{"formula": "MnCoPtNi", "sg": "#47", "xc": "WC", "D(E) averaged from about 0.2 eV below to about 0.2 eV above EF [states/eV per atom]": 1.120, "average vF [10⁵ m/s]": 2.550, "spin polarization around the Fermi energy [%]": 33.95, "maximum local spin moment [μ_B]": 2.839}
{"formula": "Pt2GeSi", "sg": "#26", "xc": "GGA-PBEsol", "formation enthalpy [eV atom⁻¹]": -0.59}
{"formula": "BaCaTi2O6", "sg": "#225", "case": "at the lattice parameters of BaSrTi2O6", "xc": "r²SCAN", "bulk modulus B [GPa]": 173}
{"formula": "ZnSnN2", "sg": "#156", "xc": "PBE+D3", "remark": "without LO-TO splitting", "highest optical phonon frequency at Γ [cm⁻¹]": 580}
{"formula": "monoclinic HfMo2O8", "sg": "#15", "xc": "HSE06@PBE", "computed band gap Eg [eV]": 4.70}
{"formula": "TiCoNi2Al2", "sg": "#38", "case": "ε_[010] = -1.6%, uniaxial", "xc": "DFT-LDA", "D(E) averaged from about 0.2 eV below to about 0.2 eV above EF [states/eV per atom]": 0.592}
{"formula": "AgCuAl2S4", "sg": "I-4", "xc": "r²SCAN", "remark": "doubtful: it includes the strain energy of another functional's geometry", "formation enthalpy [eV atom⁻¹]": -0.94}
{"formula": "Pb3SnTi2O9", "sg": "#65", "xc": "GGA-PBEsol", "remark": "doubtful", "orientationally averaged effective hole mass (harmonic average) [mₑ]": 0.489}
{"formula": "CsRbAgInCl6", "sg": "#216", "xc": "HSE06@PBE", "computed minimum vertical band gap [eV]": 2.244}
{"formula": "C15 NbCo2", "sg": "#227", "xc": "GGA-PBE", "D(E) averaged from about 0.2 eV below to about 0.2 eV above EF [states/eV per atom]": 1.633, "spin polarization around the Fermi energy [%]": -1.58, "maximum local spin moment [μ_B]": 0.063}
{"formula": "Fe2CoMn", "sg": "R3m", "case": "-1.5% biaxial strain in the (0001) plane, other dimensions held", "xc": "GGA-PBEsol", "remark": "doubtful", "D(E) averaged from about 0.2 eV below to about 0.2 eV above EF [states/eV per atom]": 1.443, "average vF [10⁵ m/s]": 2.520, "spin polarization around the Fermi energy [%]": -2.33, "maximum local spin moment [μ_B]": 2.049}
{"formula": "CdGe2Br6", "sg": "#164", "xc": "DFT-LDA", "min. optical phonon freq. at Γ (imag. as negative) [cm⁻¹]": 18.01}
{"formula": "HgBr2", "case": "nanosheet", "xc": "GGA-PBE", "electron affinity χ [eV]": 4.99}
{"formula": "Fe2NiB", "sg": "#62", "xc": "GGA-PBE", "unit cell dimension a [Å]": 5.338, "lattice constant b [Å]": 6.580, "c lattice constant [Å]": 4.414}
{"formula": "monoclinic Sc2O3", "xc": "rigid-ion Morse (force field)", "volume [A^3/atom]": 11.6, "observed": "Sc2O3 (Ia-3): volume 11.96 Å³/atom (diffraction)"}
{"formula": "TaNb2N3", "sg": "#71", "case": "under 6 GPa", "xc": "GGA-PBEsol", "volume [A^3/atom]": 10.4}